Simulation summary

| formula | symmetry | system | theory | remark | result | measured |
|---|---|---|---|---|---|---|
| As1 Ga1 In2 Sb2 | Imm2 | - | DFT-PBE | - | volume 32 Å³/atom | - |
| Hf1 N3 Ti1 Zr1 | P3m1 | neutral Va_N center (next to 3 Hf and 3 Ti), cell size N_atoms = 24 | DFT-PBE | - | density of states within about 0.4 eV of the Fermi level 0.398 states/eV per atom | - |
| Mn3Co3AsP2 | P-62m | - | DFT (LDA) | - | net moment 1.0 μB/atom | - |
| Fe3Si | Fm-3m | (110) surface, 3.9 Å film | DFT (LDA) | - | work function 5.1 eV | - |
| Ga1 O3 Sc1 | C2/m | (100) surface plane, 12.5 Å slab | DFT-PBEsol | - | theoretical smallest direct gap 3.524 eV | - |
| InGaAl2O6 | Cm | Si substituting for In, 1 in 4 | PET-OMat-S (machine-learned potential) | - | substitution energy -2.0 eV | - |
| B1 Fe1 | Pnma | (001) surface plane, 3.9 Å slab | DFT (LDA) | - | net moment 0.9 μB/atom | - |
| Ge2 Ni2 Th1 | I4/mmm | Sb_Ge center, biaxially strained by +0.75% in the ordered crystal's own (001) plane, 1 out of 10 | PET-OMat-S (machine-learned potential) | - | substitution energy 0.2 eV | - |
| Br3 Sb1 | C2/m | nanosheet, 1 monolayer | DFT-HSE06 | - | theoretical smallest direct gap 3.387 eV | - |
| Al1 Co2 Pt1 | Pmmm | (110) surface plane, 6.4 Å slab | DFT-PBEsol | - | work function 5.0 eV | - |
| Cr1 Si1 Te3 | - | neutral Si_Cr center in a sheet, 30-atom simulation cell, with respect to the elemental phases | DFT-PBE | doubtful: it includes the strain energy of another functional's geometry | defect formation energy 0.9 eV | - |
| ordered CuIn0.5Al0.5O2 | P-3m1 | - | DFT-PBEsol | doubtful | hole mass (harmonic mean over directions) 3.211 m_e | - |
| Si1 Ti1 Y1 | P4/nmm | (100) surface plane, 4.0 Å slab | DFT-PBE | - | work function 3.1 eV | - |
| Al5 Ga1 N5 P1 | P3m1 | Cd_Al center (site 2 of 5), 1 in every 15 substituted | DFT-PBE | doubtful: it includes the strain energy of another functional's geometry | substitution energy 2.8 eV | - |
| As1 La1 Mn1 | P4/nmm | (100) surface plane, 6.0 Å slab | DFT-PBE | - | density of states within about 0.2 eV of the Fermi level 0.937 states/eV per atom; spin polarisation near the Fermi level -26.52 %; largest spin moment on one atom 2.043 μB | - |
| TaNbC2 | P-6m2 | - | MACE-MPA-0 (machine-learned potential) | - | lowest optical phonon at the zone centre (negative if imaginary) 150.9 cm⁻¹ | - |
| lautite (CuAsS) | - | (100) surface plane, 22.5 Å slab | BLYP | - | ionization energy 4.1 eV | - |
| Al1 In2 Sb3 | I-4m2 | (100) surface plane, 6.9 Å slab | DFT (LDA) | - | ionization energy 4.8 eV | - |
| high-temperature tetragonal NbPO5 | - | neutral Va_O center (next to 1 Nb), cell size N_atoms = 28 | DFT-PBEsol | - | largest shift of a host atom 0.331 Å | - |
| Mo1 Na1 O1 S1 | R3m | - | optB86b-vdW | - | density of states within about 0.2 eV of the Fermi level 0.398 states/eV per atom; mean Fermi velocity 4.468 10⁵ m/s | - |
| ordered Sn0.25Ge0.75Se0.5Te0.5 | Cm | - | PET-OMat-S (machine-learned potential) | without LO-TO splitting | top optical phonon 174 cm-1 | - |
| zinc-blende MgSe | F-43m | (110) surface, 12.6 Å film | PBE+D3(BJ) | - | ionization energy 6.2 eV | - |
| rock-salt SnSe | Fm-3m | (001) surface plane, 12.0 Å slab | DFT-HSE06 | - | theoretical smallest direct gap 1.078 eV | bulk SnSe (orthorhombic layered, Pnma): smallest direct gap 1.06 eV (single crystal, 300 K, spectroscopic ellipsometry) |
| WMoSi4 | Cmme | (110) surface, 3.9 Å film | DFT-r2SCAN | doubtful: it includes the strain energy of another functional's geometry | surface energy 2.6 J/m2 | - |
| magnetite (Fe3O4) | Fd-3m | - | DFT-PBEsol | doubtful | density of states within about 0.4 eV of the Fermi level 0.496 states/eV per atom | - |
| ordered AlP0.5As0.5 | R3m | neutral Va_Al center (next to 1 As and 3 P), cell size N_atoms = 28 | DFT-r2SCAN | doubtful: the moment doesn't fit the electron count, so bands are partly filled on this k-mesh | net spin moment of the cell 2.852 μB; largest spin moment on one atom 0.207 μB | - |
| Cd2 Mg1 O3 | P3m1 | (11-20) surface plane, 6.9 Å slab | MACE-MPA-0 (machine-learned potential) | - | surface energy 0.8 J/m2 | - |
| C1 Ge1 Si2 | Pmn21 | (100) surface plane, 8.4 Å slab | DFT-PBEsol | - | surface energy 1.2 J/m2 | - |
| SnSiGe2O8 | Immm | - | DFT-PBEsol | - | energy of formation -1.9 eV/atom | - |
| ordered InSb0.5As0.5 | P-4m2 | Zn_In center, 25% Zn doping | DFT-r2SCAN | - | lattice constant a 4.312 Å; lattice constant c 6.409 Å; mean distance from the doped site to its 4 nearest neighbours 2.554 Å; change in volume per atom -6.333 % | - |
| ordered Ga0.75Al0.25P | Pmm2 | neutral Al_P center (next to 4 Ga), cell size N_atoms = 32 | DFT-PBEsol | - | mean outward shift of the defect site's first shell of neighbours 0.103 Å; largest shift of a host atom 0.116 Å | - |
| Nb1 Se2 Te2 W1 | P3m1 | neutral Va_Te center (next to 3 Nb), 24-atom simulation cell, with respect to the elemental phases | PET-OMat-S (machine-learned potential) | doubtful: it includes the strain energy of another functional's geometry | defect formation energy 1.7 eV | - |